Compound & Symmetry & experiment & Method & Result \\
\hline
MoAg2O5 & P-1 & - & r²SCANh & calculated Eg (direct) 1.02 eV; crystal density 5.69 g/cc; ΔE vs. competing phases 117 meV/atom \\
half-Heusler SnPtZr & - & - & HSE06 & calculated Eg (direct) 2.15 eV; calculated band-gap energy (incl. SOC) 1.18 eV \\
Ba3TiO5 & P4/ncc & - & HSE06 & calculated Eg (direct) 4.35 eV; calculated band-gap energy (incl. SOC) 4.33 eV \\
MoLiTe2Cl & R3m & - & HSE06 & calculated Eg (direct) 1.18 eV; calculated band-gap energy (incl. SOC) 0.86 eV \\
BeB2O4 & R-3 & - & HSE06 & calculated Eg (direct) 9.61 eV \\
CdAgCsS2 & Cccm & CdAgCsS2 (alloy, I4/mmm): band gap 2.42 eV (diffuse reflectance) & HSE06 & calculated Eg (direct) 3.27 eV \\
V2Cr2Tl3RbCl10F2 & P1 & - & HSE06 & calculated Eg (direct) 2.95 eV; calculated band-gap energy (incl. SOC) 2.94 eV \\
Zn3Li4S5 & R3m & - & HSE06 & calculated Eg (direct) 3.44 eV \\
Sr6Cr2Ge3WO18 & P-3m1 & - & HSE06 & calculated Eg (direct) 3.21 eV \\
Ca2Ge7O16 & P-4b2 & optical gap 5.5 eV (powder, diffuse reflectance) & HSE06 & calculated Eg (direct) 5.09 eV \\
SnCaSe2 & R-3m & - & HSE06 & calculated Eg (direct) 1.44 eV; calculated band-gap energy (incl. SOC) 1.38 eV \\
GeTa2Te4 & Pnnm & - & HSE06 & calculated Eg (direct) 0.66 eV \\